| compound | space group | theory | volume per atom [Å³/atom] | measured |
|---|---|---|---|---|
| intermetallic Ta2RuAl3 | No. 194 | r2SCAN | 15.3 | - |
| intermetallic SrCuSn2 | No. 63 | PBEsol | 24.7 | volume 25.24 Å³/atom (diffraction) |